Calculated properties

compound & space group & system & lab value & functional & remark & result \\
\hline
SnZnSe2 & P63mc & on the lattice of SnZnS2 & - & r2SCAN+rVV10 & without LO-TO splitting & highest-frequency Γ mode without LO–TO splitting 275 cm-1 \\
SrZn2Cl4F2 & C2/m, #12 & - & - & DFT (PBEsol) & - & ΔHf -2.0 eV/atom \\
Si2S3 & R-3m, #166 & at the lattice parameters of Ge2S3 & - & rev-vdW-DF2 & - & lowest q = 0 optical phonon frequency ν_opt (minus sign if imaginary) 60.70 cm-1 \\
Li3TaO4 & I-42m, #121 & - & - & DFT (PBEsol) & - & lowest q = 0 optical phonon frequency ν_opt (minus sign if imaginary) 241.2 cm-1; mean electronic dielectric constant ε∞ 3.128; mean long-wavelength refractive index 1.769; linear birefringence (e-ray index minus o-ray index) -0.014 \\
K2CoO2F & P-3m1, #164 & - & - & DFT (LDA) & - & calculated bandgap energy 0.8 eV \\
ordered Sr0.5Ca0.5IrFeGe2 & C222, #21 & - & - & SevenNet-l3i5 (machine-learned potential) & - & volume per atom 18 Å³/atom \\
ordered Ba0.5Sr0.5Te & P4/mmm, #123 & under 3 GPa & - & DFT (PBEsol) & - & volume per atom 36 Å³/atom \\
InAl3P3As & Pmm2 & +0.75% biaxial strain in the (001) plane & - & SevenNet-l3i5 (machine-learned potential) & - & strain energy 0.805 meV atom⁻¹; average in-plane stress (tensile positive) 0.751 GPa \\
Ag2GeTe2S & Cmc21, #36 & - & - & MACE-MPA-0 (machine-learned potential) & - & compression modulus 37 GPa \\
TiPdNiAu & I-4m2, #119 & - & - & SevenNet-0 (machine-learned potential) & - & single-crystal elastic constant C44 58.17 GPa; Poisson's ratio (Voigt–Reuss–Hill average) 0.411; isotropic aggregate VP 4.259 km s⁻¹; shear sound speed (polycrystalline) 1.654 km s⁻¹; elastic Debye temperature θD 227.8 K \\
chalcopyrite ZnSnP2 & I-42d & - & a = 5.651 Å, density 4.52 g/cm³ (chalcopyrite, 298 K, X-ray) & hybrid DFT (HSE06) & - & length of lattice vector a 5.669 Å; length of lattice vector c 11.35 Å; crystallographic density Dx 4.482 g/cm³; mean nearest-neighbour (NN) spacing 2.428 Å; minimum first-shell coordination distance d_min of Zn 2.399 Å; longest Zn–neighbour distance in the first coordination sphere 2.399 Å \\
NbRuRhGa & F-43m, #216 & - & - & hybrid DFT (HSE06) & - & lowest q = 0 optical phonon frequency ν_opt (minus sign if imaginary) 123.9 cm-1 \\
InAl2P2Sb & P3m1, #156 & - & - & vdW-DF2 & - & D(E) averaged from about 0.2 eV below to about 0.2 eV above EF 0.117 states/eV per atom \\
Ti2Ag & I4/mmm & +1% uniaxial strain along [100] & - & MACE-MPA-0 (machine-learned potential) & - & strain energy 0.762 meV atom⁻¹; uniaxial normal stress (compression negative) 1.408 GPa \\
Mg2Rh & P-3m1, #164 & - & - & DFT (PBEsol) & - & calculated bandgap energy 0.0 eV \\
ScSbSe & I4/mmm, #139 & at the lattice parameters of ScAsSe & - & hybrid DFT (HSE06) & without LO-TO splitting & highest-frequency Γ mode without LO–TO splitting 246 cm-1 \\
TaIrNiZn & I-4m2 & - & - & hybrid DFT (HSE06) & - & volume per atom 14 Å³/atom \\
Sr4MnCuO6 & C2/m, #12 & - & - & DFT (LDA) & - & magnetization M 0.3 μB per atom \\
AlB2P3 & P3m1, #156 & under 4 GPa & - & DFT (PBEsol) & - & volume per atom 14 Å³/atom \\
ordered Cd0.75Hg0.25SnS & Cm, #8 & -1% uniaxial deformation along [001] & - & DFT (PBEsol) & - & lowest q = 0 optical phonon frequency ν_opt (minus sign if imaginary) 26.78 cm-1 \\
Cd6HfO8 & Fm-3m & - & - & MACE-MPA-0 (machine-learned potential) & - & Poisson's ratio (Voigt–Reuss–Hill average) 0.332; isotropic aggregate VP 4.700 km s⁻¹; shear sound speed (polycrystalline) 2.356 km s⁻¹; elastic Debye temperature θD 323.4 K \\
Pb2HgS3 & C2/m & - & - & hybrid DFT (HSE06) & - & ΔHf -0.4 eV/atom \\
ordered Ba0.5Sr0.5CaSi0.75Ge0.25 & I4mm, #107 & - & - & DFT (LDA) & - & ΔHf -0.6 eV/atom \\
VPt & P4/mmm, #123 & (001)-plane biaxial strain: -2% & - & PBEsol+DMFT & - & max. long-lived d moment (PM state) 0.284 Bohr magnetons; maximum instantaneous local moment of a d shell 1.913 Bohr magnetons; m*/m_band 1.343 \\
RbCsAuBi & Ama2, #40 & - & - & DFT (PBEsol) & - & volume per atom 40 Å³/atom \\
Ba2N2H & C2/c, #15 & (001)-plane biaxial strain: -2% & - & DFT (r2SCAN) & - & volume per atom 20 Å³/atom \\
MnFeZn4 & P4/mmm, #123 & - & - & DFT (r2SCAN) & - & volume per atom 14 Å³/atom \\
ordered In0.8Ga0.2P0.8As0.2 & Imm2, #44 & at the lattice parameters of In4GaP4Sb & - & DFT (PBEsol) & - & lowest q = 0 optical phonon frequency ν_opt (minus sign if imaginary) 48.38 cm-1 \\
Ca4Co & Pm-3m, #221 & - & - & hybrid DFT (HSE06) & - & volume per atom 34 Å³/atom \\
TaSi7C2Ge6 & Imm2, #44 & - & - & GFN1-xTB (tight binding) & - & volume per atom 19 Å³/atom \\
MoCu & Pmma, #51 & - & - & DFT (r2SCAN) & - & crystallographic density Dx 9.736 g/cm³; mean nearest-neighbour (NN) spacing 2.602 Å; length of lattice vector a 4.362 Å; length of lattice vector b 2.626 Å; length of lattice vector c 4.750 Å; average nearest-neighbor distance at the 12-coordinate Cu site 2.677 Å \\
Li2O & Fm-3m & -3% biaxial strain in the (110) plane & unstrained Li2O (Fm-3m): volume 8.22 Å³/atom (diffraction) & rigid-ion Morse (force field) & - & volume per atom 8 Å³/atom \\